crystal, space group, expt., theory, result
As4Te4, P21/c, -, HSE06 hybrid DFT, calculated direct gap Eg^dir 1.18 eV; calculated Eg^SOC 0.68 eV
TlGaTe2, I4/mcm, band gap 0.84 eV (thermal gap from electrical transport), r2SCANh, calculated direct gap Eg^dir 1.27 eV; calculated Eg^SOC 1.05 eV; calculated density 6.93 g/cc; signed distance to the hull of all other phases (positive above) -76 meV per atom